First-principles data

According to GFN1-xTB (tight binding), NbW3S2Se6 [P3m1] ((0001) plane strained biaxially by +1.2%) has an electronic density of states near the Fermi level (within about 0.4 eV) of 0.343 states/eV per atom, an E_strain of 2.929 meV per atom and an average in-plane stress (σxx + σyy)/2 (tensile > 0) of 2.116 GPa.
At the DFT (PBEsol) level, GeSi2N4 [Cc] (-2% uniaxial strain parallel to [001]) shows a lattice constant a of 6.507 angstrom, a unit-cell edge length b of 9.373 angstrom, a cell parameter along the c axis of 5.572 angstrom, a ρ_calc of 4.374 g cm⁻³, a ⟨dNN⟩ of 1.745 angstrom and a minimum first-shell distance around N of 1.718 angstrom.
According to DFT (PBEsol), In6AlP5As2 [R3m] ((0001) plane strained biaxially by +3%) has an atomic volume of 26.4 Å³ per atom.
At the DFT-LDA level, Y3C2Br [P-3m1] ((0001) plane strained biaxially by -0.75%) shows a lattice constant a of 3.590 angstrom, a cell parameter along the c axis of 9.833 angstrom, a ρ_calc of 5.609 g cm⁻³, a ⟨dNN⟩ of 2.511 angstrom, a minimum first-shell distance around Br of 3.048 angstrom and a maximum distance from Br to its first-shell neighbors of 3.048 angstrom.
At the PET-MAD-S 1.6+D3(BJ) (machine-learned potential) level, Ag2LiCl2Br [P3m1] shows an atomic volume of 20.5 Å³ per atom.
According to MACE-MPA-0 (machine-learned potential), Ba2ZrPbO6 [I4/m] (+0.8% biaxial strain in the (001) plane) has an E_strain of 1.387 meV per atom and an average in-plane stress (σxx + σyy)/2 (tensile > 0) of 1.736 GPa.
According to GFN1-xTB (tight binding), SnGe2Si5 [P3m1] has an atomic volume of 23.5 Å³ per atom.
At the DFT (PBEsol) level, Hg4TeSe3 [P-43m] ((001) plane strained biaxially by +3%) shows an E_strain of 5.700 meV per atom and an average in-plane stress (σxx + σyy)/2 (tensile > 0) of 1.047 GPa.
At the MACE-MPA-0 (machine-learned potential) level, GeSiN2O [Cm] (+3% [010] uniaxial strain, lateral dimensions fixed) shows an E_strain of 9.189 meV per atom and a uniaxial stress (tension positive) of 7.502 GPa.
At the DFT (PBEsol) level, Li3VO4 [Pmn21] shows a lattice constant a of 6.294 angstrom, a unit-cell edge length b of 5.423 angstrom, a cell parameter along the c axis of 4.922 angstrom, a ρ_calc of 2.683 g cm⁻³, a ⟨dNN⟩ of 1.805 angstrom and a minimum first-shell distance around V of 1.713 angstrom. Measurements on it find a = 6.336, b = 5.456, c = 4.96 Å (powder X-ray diffraction, on the paper's own axes).
According to DFT-LDA, VTa2NbC4 [Pmm2] (-0.75% uniaxial strain parallel to [100]) (remark: doubtful: the average over energy may be far from the value at the Fermi level itself, and can even change the other way) has an electronic density of states near the Fermi level (within about 0.2 eV) of 0.395 states/eV per atom.
According to DFT (PBEsol), cobalt orthotellurate [R3] (remark: not the ground state) has an atomic volume of 10.5 Å³ per atom. When Co3TeO6 (C2/c) is measured, the volume is 11.28 Å³/atom (292 K, diffraction).
At the rev-vdW-DF2 level, a sheet of MoS2 (+1.5% biaxial strain in its plane) shows an E_vac − E_CBM of 4.49 eV.
According to DFT (PBE), Cu3Co2Ni3 [P-4m2] has a total magnetic moment per atom of 0.61 Bohr magnetons per atom.
At the DFT (PBE) level, Bi2RuFeO6 [R3] ((0001) plane strained biaxially by +2%) shows a total magnetic moment per atom of 0.60 Bohr magnetons per atom.
According to DFT (r2SCAN), Ca4NiFe8O17 [P1] has a total magnetic moment per atom of 0.40 Bohr magnetons per atom.
At the rSCAN level, CuTaS3 [Pnma] shows a calculated direct band gap of 0.534 eV. Experimentally, it has a band gap of 1.24 eV (photoluminescence).
At the PBE+U level, K2CoFeF7 [Imma] shows an atomic volume of 15.1 Å³ per atom.
At the DFT (PBEsol) level, Ba2ZrSnO6 [P4/mmm] (keeping the Pb2ZrSnO6 lattice) shows a ⟨dNN⟩ of 2.213 angstrom and a mean bond length between the Ba site and its 12 nearest neighbours of 2.905 angstrom.
According to DFT (PBE), rhombohedral iron trifluoride [R-3c] ((0001) plane strained biaxially by +3%) (remark: doubtful) has a highest zone-center phonon frequency of the computed cell of 560.6 cm⁻¹, an E_strain of 2.824 meV per atom and an average in-plane stress (σxx + σyy)/2 (tensile > 0) of 1.633 GPa.
According to MACE-MPA-0 (machine-learned potential), GST-124 [I-4m2] (at a pressure of 1 GPa) has an atomic volume of 31.3 Å³ per atom.
At the DFT (PBE) level, Cs3Cl2Br [Immm] (-1.2% uniaxial strain along [100]) shows an E_strain of 0.331 meV per atom and a uniaxial stress (tension positive) of -0.143 GPa.
According to PET-OMat-S (machine-learned potential), LiBiGe2O6 [P4/mmm] (at a pressure of 3 GPa) has an atomic volume of 10.7 Å³ per atom.
At the DFT (PBE) level, a sheet of TaWS4 shows a lattice constant a of 3.273 angstrom, a unit-cell edge length b of 5.681 angstrom, a ⟨dNN⟩ of 2.436 angstrom, a geometric thickness (center to center of the outermost atoms) of 3.136 angstrom, a minimum first-shell distance around Ta of 2.457 angstrom and a maximum distance from Ta to its first-shell neighbors of 2.479 angstrom.
At the DFT (r2SCAN) level, GeSn2N4 [P2_1/m] (+3% uniaxial strain parallel to [001]) shows a lattice constant a of 8.504 angstrom, a unit-cell edge length b of 3.300 angstrom, a cell parameter along the c axis of 8.873 angstrom, a ρ_calc of 5.657 g cm⁻³, a ⟨dNN⟩ of 1.926 angstrom and a minimum first-shell distance around N of 1.835 angstrom.
According to PET-OMat-S (machine-learned potential), YLaAl2Si2 [Imm2] has a lowest ω_opt(Γ) (< 0 if imaginary) of 96.65 cm⁻¹.
According to DFT (PBE), Al4PN2Sb [P3m1] (remark: without LO-TO splitting) has a top zone-centre optical mode of 739 cm⁻¹.
At the PW91 level, LiZn [Pm-3m] (remark: doubtful) shows a mean Fermi speed of 10.58 10⁵ m/s.
At the r2SCAN+D3(BJ) level, Nb3VC2 [P3m1] (+4.5% [1-100]/[11-20] shear strain) shows an E_strain of 11.56 meV per atom and a τ of 6.433 GPa.
At the DFT (PBE) level, KLaSi4 [Pmmm] shows a maximum distance from La to its first-shell neighbors of 3.375 angstrom.
At the DFT (r2SCAN) level, Sr2TiNbO6 [P4/mmm] (remark: doubtful: it includes the strain energy of another functional's geometry) shows a heat of formation of -3.27 eV atom⁻¹.
According to DFT-LDA, tetragonal stannous oxide (remark: doubtful: so small a gap may close between the k-points) has a calculated E_gap of 0.03 eV. Measurements on SnO (P4/nmm) find a band gap of 0.7 eV (indirect, optical absorption).